Simulation summary

Within r2SCAN meta-GGA, TiMoMn4 (F-43m) is found to have a heat of formation of 0.16 eV per atom.
Within r2SCAN meta-GGA, LaPdIn4Ga2 (P4/mmm) is found to have a heat of formation of -0.54 eV per atom.
CsCdIrCl6 (P312) was studied in DFT (PBEsol), where its heat of formation equals -1.10 eV per atom.
Within rev-vdW-DF2, ReTe2 (P-6m2) (remark: doubtful: two programs disagree under rev-vdW-DF2) is found to have a heat of formation of 0.23 eV per atom.
Fe3Ru4Si (I4/mmm) was studied in DFT (PBEsol), where its heat of formation equals -0.10 eV per atom.
AgZn5 (Cmmm) was studied in MACE-MPA-0 (machine-learned potential), where its heat of formation equals -0.01 eV per atom.
Within vdW-DF-C09, Au3Ni5 (I-4m2) (spins ferromagnetic) (remark: doubtful: it includes the strain energy of another functional's geometry) is found to have a heat of formation of 0.14 eV per atom.
Ag2HgSiOTe3 (Cm) was studied in MACE-MPA-0+D3(BJ) (machine-learned potential), where its heat of formation equals -0.31 eV per atom.
SrLaZn2Si2 (Pmma) was studied in HSE06 hybrid DFT (remark: doubtful: it includes the strain energy of another functional's geometry), where its heat of formation equals -0.56 eV per atom.
As measured, WC (P-6m2) has a formation enthalpy of -40.1 kJ/mol (at 298 K, by combustion calorimetry). WC (P6_3/mmc) was studied in HSE06 hybrid DFT, where its heat of formation equals 0.06 eV per atom.
Ca2LaBiO6 (R-3) was studied in MACE-MPA-0+D3(BJ) (machine-learned potential), where its heat of formation equals -2.63 eV per atom.
Within PBEsol+D3, SrCa4MgO6 (C2/m) (remark: doubtful: it includes the strain energy of another functional's geometry) is found to have a heat of formation of -3.09 eV per atom.
BaCuAs (I4_1md) was studied in PET-OMat-S (machine-learned potential), where its heat of formation equals -0.71 eV per atom.
Ta3Mo4 (I4/mmm) was studied in r²SCAN+SOC (remark: doubtful: it includes the strain energy of another functional's geometry), where its heat of formation equals -0.20 eV per atom.
Cd4SeSPo2 (Aem2) was studied in DFT (PBEsol), where its heat of formation equals -0.37 eV per atom.
Within DFT (PBEsol), Be2Si2BiAs3 (C2) is found to have a heat of formation of -0.03 eV per atom.
Zn4PbGeO8 (C2/m) was studied in HSE06 hybrid DFT, where its heat of formation equals -1.41 eV per atom.
Within DFT-LDA, NpP2 (P4/nmm) is found to have a heat of formation of -0.57 eV per atom.
Within optB88-vdW, CoIrGe2 (P2_1) (remark: doubtful: it includes the strain energy of another functional's geometry) is found to have a heat of formation of -0.11 eV per atom.
TaPtS2Se2 (P2/m) was studied in optB88-vdW (remark: doubtful: it includes the strain energy of another functional's geometry), where its heat of formation equals -0.67 eV per atom.
In4SiS4 (Cc) was studied in vdW-DF (remark: doubtful: it includes the strain energy of another functional's geometry), where its heat of formation equals -0.65 eV per atom.
Within r2SCAN meta-GGA, RbNa2MnO4 (I-4) is found to have a heat of formation of -1.79 eV per atom.
Within vdW-DF-cx, Ir3P2 (P-4m2) (remark: doubtful: it includes the strain energy of another functional's geometry) is found to have a heat of formation of -0.27 eV per atom.
Sc3Ag2 (I4/mmm) was studied in HSE06 hybrid DFT, where its heat of formation equals -0.16 eV per atom.